DFT results

| Compound | Symmetry | System | Functional | Remark | Result | experiment |
|---|---|---|---|---|---|---|
| TaMo5N6 | P-6m2, No. 187 | - | PBE | - | density 10.01 g/cm³; mean distance to the nearest neighbour 2.187 Å; lattice constant a 2.888 Å; lattice constant c 17.10 Å; mean distance from the Mo site to its 6 nearest neighbours 2.192 Å | - |
| ordered BiTe0.25Se0.75 | R-3m, No. 166 | +2% isotropic strain within the (0001) plane | PBEsol | - | lattice constant a 4.708 Å; lattice constant c 35.45 Å; density 8.788 g/cm³; mean distance to the nearest neighbour 3.071 Å; shortest distance from Te to its first shell of neighbours 3.207 Å; longest distance from Te to its first shell of neighbours 3.207 Å | - |
| Pb3Hf2SnO9 | P4/mmm | - | r2SCAN | - | density 9.922 g/cm³; mean distance to the nearest neighbour 2.216 Å; lattice constant a 4.114 Å; lattice constant c 12.28 Å; mean distance from the Sn site to its 6 nearest neighbours 2.046 Å | - |
| Cd2ZnS3 | P3m1, No. 156 | - | Stillinger-Weber (force field) | without LO-TO splitting | highest zone-center phonon 443 cm⁻¹ | - |
| CoAg2Cu | P2/m, No. 10 | +1.6% isotropic strain within the (010) plane | optB88-vdW | - | density of states within about 0.2 eV of the Fermi level 0.879 states/eV per atom; mean Fermi velocity 3.041 10⁵ m/s; spin polarisation near the Fermi level -65.66 %; largest spin moment on one atom 1.529 μB | - |
| ordered InAs0.75P0.25 | P-43m, No. 215 | (001) plane strained biaxially by +2.4%, remaining dimensions unchanged | PBE | - | mean distance to the nearest neighbour 2.675 Å; shortest distance from As to its first shell of neighbours 2.713 Å; longest distance from As to its first shell of neighbours 2.715 Å | - |
| BaTiCO | P3m1 | - | PBEsol | - | formation energy -1.11 eV per atom | - |
| wurtzite GaAs | - | - | PW91 | doubtful: the gap is so narrow that the bands may be crossed or inverted | computed smallest direct gap 0.117 eV | GaAs (ZnS type, F-43m): band gap = 1.35 eV (298 K) |
| CuInBr4 | C2/m, No. 12 | at 0.5 GPa | SevenNet-l3i5+D3(BJ) (machine-learned potential) | - | volume 26.1 Å³ per atom | - |
| V3Sb2 | R-3m, No. 166 | - | r2SCAN | - | volume 17.8 Å³ per atom | - |
| ordered WS1.5Se0.5 | P3m1, No. 156 | (0001) plane strained biaxially by +1%, remaining dimensions unchanged | PBE+D3(BJ) | - | energy relative to the unstrained cell 3.167 meV/atom; mean in-plane stress, positive in tension 2.763 GPa | - |
| WSn2Se6 | C2/m | - | LAK | - | density of states within about 0.2 eV of the Fermi level 0.442 states/eV per atom | - |
| Pb3S2Se | P-3m1, No. 164 | +1.5% strain applied along the [0001] axis | PBE | without LO-TO splitting | highest zone-center phonon 219 cm⁻¹ | - |
| Ru6Ge2Si | P-6 | +1% biaxial strain in the (0001) plane | PET-OMAD-S (machine-learned potential) | - | energy relative to the unstrained cell 3.137 meV/atom; mean in-plane stress, positive in tension 3.536 GPa | - |
| Sn2SiC3 | Cm, No. 8 | - | PBEsol | - | formation energy 0.50 eV per atom | - |
| cubic WO3 | - | - | PBEsol | - | volume 13.7 Å³ per atom | WO3 (P21/c): volume = 13.24 Å³/atom (diffraction) |